[MACE-MPA-0 (machine-learned potential)] Al₄Ga₂As₃Sb₃ (#8), shear strain of +4.5% between the [100] and [010] directions: energy relative to the unstrained cell = 6.315 meV/atom, shear stress = 1.694 GPa
[PBEsol+D3(BJ)-ATM] zincblende HgSe (#216), (111)-plane biaxial strain: -1.2% (remark: without LO-TO splitting): highest zone-center phonon frequency = 139 cm-1; vs lab value: unstrained HgSe (F-43m): highest zone-centre phonon = 133 cm⁻¹ (90 K, Raman scattering)
[SevenNet-0 (machine-learned potential)] NiNbSi (#93): volume = 15.6 Å³/atom
[HSE06@PBE] Mo₄S₅Te₃ (#6), uniaxially strained by +3% along [010]: calculated smallest direct gap = 1.517 eV
[PBEsol0] InY₄N₅ (#166): calculated band gap = 2.26 eV
[DFT (PBEsol)] Y₂InScO₆ (#146), (101̄0)-plane biaxial strain: -1% (remark: doubtful): hole mass (harmonic mean over directions) = 2.671 m_e
[DFT (PBE)] Ga₅AsSb₄ (#44), uniaxially strained by +1.5% along [100]: longest distance from Sb to its first shell of neighbours = 2.697 Å, mean transverse strain = -0.370 %
[PW91] Pb₂TeS (#115) (remark: doubtful: the gap is so narrow that the bands may be inverted): mean electron effective mass = 0.40 m_e